| Compound | Symmetry | Case | measured | Functional | Theoretical smallest valence-to-conduction band gap at the same k-point [eV] |
|---|---|---|---|---|---|
| rhombohedral ordered Ge2.5Si0.5N4 | #166 | - | - | PBE0@PBE | 4.110 |
| orthorhombic NaNbO3 | #33 | - | NaNbO3 (Pbcm): smallest direct gap 4.45 eV (295 K, spectroscopic ellipsometry) | r2SCAN | 3.154 |
| orthorhombic Sr3HfPb2O9 | #65 | keeping the Sr3HfTi2O9 lattice | - | PBEsol | 1.876 |
| Rb2Te | Fm-3m | on the lattice of Rb2Se | - | PBE0 | 4.221 |
| Mg5ZnO6 | C2/m | +2.4% biaxial strain in the (001) plane | - | PBEsol | 3.276 |
| cubic BaTiO3 | #221 | - | band gap 3.41 eV (thermal gap from high-temperature equilibrium conductivity (above 600 C), conductivity minimum vs PO2) | GW (G0W0@PBE) | 3.205 |
| cubic Sr2TiSnO6 | #225 | - | - | PBE0 | 5.579 |
| trigonal Cs2AgGaCl6 | #164 | +0.8% uniaxial strain parallel to [0001] | - | PBE+D3(BJ) | 2.372 |